Computed values

formula  symmetry  case  functional  remark  result  measured
Zn3Al  R-3m  -  MACE-MPA-0 (machine-learned potential)  -  frequency of the lowest Γ-point optical mode (negative values denote imaginary frequencies) 58.87 1/cm  -
AlGa3Se6  P1  -  PET-OMAD-S (machine-learned potential)  -  heat of formation -0.62 eV atom⁻¹  -
wurtzite zinc sulfide  P6_3mc  +2.25% uniaxial strain along [1-100]  SCAN0  -  calculated energy gap 4.34 eV  unstrained ZnS (2H, P63mc): band gap 3.91 eV (2 K, gap at Gamma)
MnFeTe2  P-4m2  -  rVV10  doubtful: the cells may be in different spin or electronic states, so their differences needn't come from the stated change  electronic DOS in a window of about ±0.2 eV centered on the Fermi energy 0.505 states/eV per atom; mean magnitude of the group velocity on the Fermi surface 3.693 10⁵ m/s; spin polarization near the Fermi level 28.51 %; GH 23.33 GPa; VRH Young's modulus 59.16 GPa; C11 92.08 GPa  -
RbKCd2Cl4Br2  I4/mmm  -  PET-MAD-S 1.6 (machine-learned potential)  -  heat of formation -1.65 eV atom⁻¹  -
Pd2PtSn4  C2/m  -  AM05  -  electronic DOS in a window of about ±0.4 eV centered on the Fermi energy 0.362 states/eV per atom  -
Cs2KNaOI2  Immm  +2.4% biaxial strain in the (001) plane, other dimensions held  DFT-PBEsol  without LO-TO splitting  highest optical phonon frequency at Γ 276 1/cm  -
VCr3SeS5  P1  -  evGW0@r2SCAN  not the ground state  calculated energy gap 1.09 eV  -
Si3As4  Fd-3m  -  MS1  -  electronic DOS in a window of about ±0.4 eV centered on the Fermi energy 0.395 states/eV per atom  -
Ni2CuIn  I4/mmm  -  MS-B86bl  -  calculated energy gap 0.00 eV  -
Sc2PdAg  P4/mmm  -  DFT (r2SCAN)  -  cell parameter a 3.350 Å; cell length c 6.736 Å; ρ 6.682 g/cm^3; avg. NN distance rNN 2.882 Å  -
GdAsO4  I41/amd  -  DFT-PBEsol  -  maximum atom-resolved spin moment 6.883 μB  -
LiTlCl2  Cmcm  +3% biaxial strain in the (010) plane, other dimensions held  DFT (r2SCAN)  -  avg. NN distance rNN 2.625 Å; shortest Tl nearest-neighbour distance 3.303 Å; distance from Tl to its farthest first-shell neighbor 3.337 Å  -
CdHgSSe  Pmm2  -  hybrid DFT (HSE06)  -  calculated energy gap 0.86 eV  -
Y3Cu2Al  P4/mmm  -  DFT-PBEsol  -  ρ0λ within the basal plane 17.86 10⁻¹⁶ Ω m²; (ρλ)_c 23.62 10⁻¹⁶ Ω m²; ν_VRH 0.291; polycrystalline P-wave velocity 4.675 km s⁻¹; shear sound speed (polycrystalline) 2.538 km s⁻¹; Debye temperature derived from elastic moduli 305.6 K  -
MoRu2Ni  P-6m2  at 1.5 GPa  HSEsol  -  calculated energy gap 0.00 eV  -
Lu2TeSeH2  P-6m2  1 + 1 superlattice  DFT (r2SCAN)  -  mean high-frequency relative permittivity 9.147; directionally averaged long-wavelength refractive index 3.024  -
molybdenum diphosphide  C2/m  -  WC  -  heat of formation -0.59 eV atom⁻¹  -
Ta2Se3  P2_1/m  -  MACE-MPA-0 (machine-learned potential)  -  frequency of the lowest Γ-point optical mode (negative values denote imaginary frequencies) 63.05 1/cm  -
Ba2AuN  R3m  -  DFT-PBEsol  -  heat of formation -0.55 eV atom⁻¹  -
AuCdI3  C2/m  -  vdW-DF2  -  heat of formation -0.60 eV atom⁻¹  -
B2 PdCu  Pm-3m  -  DFT (r2SCAN)  -  volume 13.3 Å³ per atom  volume 13.34 Å³/atom (diffraction)
CsAuZnTe2  Cmme  -  r2SCAN+D3(BJ)-ATM  -  mean high-frequency relative permittivity 6.016; directionally averaged long-wavelength refractive index 2.453  -
Zr2SnPtS8  P3m1  -  r2SCAN+D3(BJ)  -  volume 21.7 Å³ per atom  -